Simulation summary

A neutral gallium antisite on the aluminum site (Ga_{Al}) (site 2 of 3) in GaAl₅As₆ (P4̄m2) (calculated in a cell of 48 atoms) was studied in HSE06, where its calculated width of the largest electronic gap close to EF equals 2.069 eV and its calculated HOMO-LUMO energy gap ΔEHL equals 2.069 eV.

Within r²SCAN, Cl substituting for S (site 2 of 5) in a sheet of ZrSn4S10 (1 in 20) is found to have a calculated width of the largest electronic gap close to EF of 1.051 eV and a calculated HOMO-LUMO energy gap ΔEHL of 0.000 eV.

A neutral O vacancy (site 3 of 3) in La2MoO6 (P21/c) (36-atom cell) was studied in HSEsol (remark: doubtful: a label or description may not fit the structure that was computed), where its calculated width of the largest electronic gap close to EF equals 2.264 eV, its calculated HOMO-LUMO energy gap ΔEHL equals 1.520 eV, its total magnetic moment per cell equals 2 μB and its largest local spin magnetic moment μ_spin equals 0.500 μB. When undoped La2MoO6 (I-42m) is measured, the band gap is 3.65 eV (powder, absorption edge from reflection spectrum).

Lead incorporated on the chromium sublattice (Pb_{Cr}) in Ca₂CrTaO₆ (C2/m) (1-in-4 replacement) was studied in DD-r2SCANH (remark: not the ground state; doubtful: the moment doesn't fit the electron count, so bands are partly filled on this k-mesh), where its calculated width of the largest electronic gap close to EF equals 1.762 eV, its calculated HOMO-LUMO energy gap ΔEHL equals 0.000 eV, its total magnetic moment per cell equals 9.5 μB and its largest local spin magnetic moment μ_spin equals 2.594 μB.

Pb₈S₅Se₃ (Pmm2) was studied in HSE06, where its calculated width of the largest electronic gap close to EF equals 0.806 eV and its calculated HOMO-LUMO energy gap ΔEHL equals 0.806 eV.

A neutral H vacancy in HCrO2 (Cc) (32-atom cell) was studied in HSE06, where its calculated width of the largest electronic gap close to EF equals 2.644 eV, its calculated HOMO-LUMO energy gap ΔEHL equals 1.261 eV, its total magnetic moment per cell equals 1 μB and its largest local spin magnetic moment μ_spin equals 2.860 μB. Experimentally, HCrO2 (phase not stated) has an optical gap of 3.0 eV (n-type inner layer of passive film on Cr, pH 8.5 buffer, photocurrent spectroscopy).

Ba₂CaS₃ (P3̄m1) was studied in HSE06, where its calculated width of the largest electronic gap close to EF equals 3.082 eV and its calculated HOMO-LUMO energy gap ΔEHL equals 3.082 eV.

A neutral vanadium vacancy (Vac_{V}) in Ba₂VN₃ (Cmcm) (calculated in a cell of 36 atoms) was studied in HSE06 (remark: doubtful), where its calculated width of the largest electronic gap close to EF equals 0.441 eV.